DFT results

MEAM (force field) run on MnFeNi6 (Pmm2) finished: incompressibility = 178 GPa
MACE-MPA-0 (machine-learned potential) run on CuMn7C2 (P4/mmm) finished: incompressibility = 138 GPa
DFT (LDA) run on ordered Ga0.5Al0.5P0.75Sb0.25 (Pm, #6) finished: incompressibility = 79 GPa
PET-OMat-S (machine-learned potential) run on Sn2Si6CGe7 (P3m1, #156) finished: incompressibility = 67 GPa
DFT-r2SCAN run on ordered Ba0.5Sr0.5GeO3 (P4/mmm, #123) finished: incompressibility = 181 GPa
SevenNet-0 (machine-learned potential) run on ilmenite TiMgO3 finished: incompressibility = 159 GPa [measured: bulk modulus 161 GPa (single crystal, high-pressure single-crystal X-ray diffraction)]
DFT (LDA) run on GeSSe (P3m1, #156) finished: incompressibility = 42 GPa
MACE-MPA-0 (machine-learned potential) run on Zn4SSeTe2 (P2/m) finished: incompressibility = 61 GPa